WSeTe in Pnma, no. 62, freestanding sheet, N = 2 layers / r2SCAN+D3(BJ) / energy of cleavage: 0.44 J/m²
SnSi4C3Ge2 in Cm, neutral C vacancy (next to 4 Si), 30-atom cell / PBEsol / avg. 1NN radial relaxation around the defect (+ outward, − inward): -0.219 Å / largest host-atom relaxation distance: 1.443 Å
Sr2TiTaO6 in P4/mmm, neutral O vacancy (next to 1 Ta and 1 Ti), 30-atom cell / r²SCAN / electronic DOS in a window of about ±0.4 eV centered on the Fermi energy: 0.261 states/eV per atom
FeB-type zirconium monogermanide(100) slab, 10.6 Å thick layer / PBE / average nearest-neighbor distance ⟨dNN⟩: 2.687 Å / slab thickness between the outermost nuclei: 8.874 Å / shortest interatomic distance d_min: 2.631 Å
corundum V2O3 in R-3c, (0001) surface, 7.1 Å film / PBEsol (remark: doubtful) / net magnetization: 0.19 μB per atom
Al5AsSb4(11-20) slab in R3m, no. 160, 4.3 Å thick layer / PBEsol / electron affinity (EA): 3.80 eV
ilmenite lithium niobate(10-11) slab, 4.3 Å thick layer / PBE / surface energy: 0.68 J/m²
L12 Pd3Fe in Pm-3m, (111) surface, 4.4 Å film / MACE-MPA-0 (machine-learned potential) / surface energy: 1.38 J/m²
rutile hafnium oxide, N dopant on an O site, with 12.5% nitrogen / PBE / net spin magnetization integrated over the cell: 1 Bohr magnetons / largest atomic spin magnetic moment: 0.511 Bohr magnetons
alpha-GeSe in Pnma / HSE06@PBE / calculated min. direct gap: 1.399 eV; vs measured: smallest direct gap 1.15 eV (single crystal, room-temperature absorption)
corundum-type indium sulfide(0001) slab, 6.0 Å thick layer / PBEsol+D3(BJ) / IP: 5.96 eV
Ti2SeS in Imm2, neutral S vacancy, 32-atom cell, from the pure elements / r²SCAN / E_form: 4.89 eV
Ge2Si(100) slab in C2/m, no. 12, 6.0-Å-thick slab passivated with hydrogen / HSE06@PBE / electron affinity (EA): 2.84 eV
In2SbBi in R3m, no. 160, neutral vacant Bi site, 28-atom supercell under +0.8% (0001) biaxial strain ({111} of the parent cubic lattice) / PBEsol / calculated energy gap between occupied and unoccupied states: 0.000 eV
W2Mo2Se7Te in Pm, no. 6, freestanding sheet, N = 2 layers / MACE-MPA-0+D3(BJ) (machine-learned potential) / energy of cleavage: 0.51 J/m²
Zr4Ti2NbMoSi8 in Cm / PET-MAD-S 1.6 (machine-learned potential) / enthalpy of formation: -0.78 eV per atom
wurtzite aluminum phosphide(11-20) slab, 11.7 Å thick layer / LDA / electron affinity (EA): 3.96 eV
Ta5NbN6 in P-62m, no. 189, C dopant on a N site (next to 1 Nb and 4 Ta), with 5.56% carbon / r²SCAN / electronic DOS in a window of about ±0.4 eV centered on the Fermi energy: 0.085 states/eV per atom
WNb2 in P-3m1, no. 164, +1% biaxial strain in the (0001) plane ({111} of the parent cubic lattice) / PBE / electronic DOS in a window of about ±0.4 eV centered on the Fermi energy: 0.906 states/eV per atom
TiSnSe(11-20) slab in P3m1, no. 156, 5.0 Å thick layer / r²SCAN / electronic DOS in a window of about ±0.2 eV centered on the Fermi energy: 0.392 states/eV per atom
Sn2GeSi(11-20) slab in R3m, no. 160, 8.6-Å-thick slab passivated with hydrogen / PBEsol / IP: 4.55 eV
Ge6SiC3 in Cm, no. 8 / PBE (remark: doubtful: it includes the strain energy of another functional's geometry) / enthalpy of formation: 0.48 eV per atom
rocksalt yttrium antimonide(001) slab, 18.4 Å thick layer / PBEsol / electronic DOS in a window of about ±0.2 eV centered on the Fermi energy: 0.125 states/eV per atom
BaCaGa4P4(11-20) slab in P-3m1, no. 164, 5.9 Å thick layer / revPBE / electronic DOS in a window of about ±0.2 eV centered on the Fermi energy: 0.388 states/eV per atom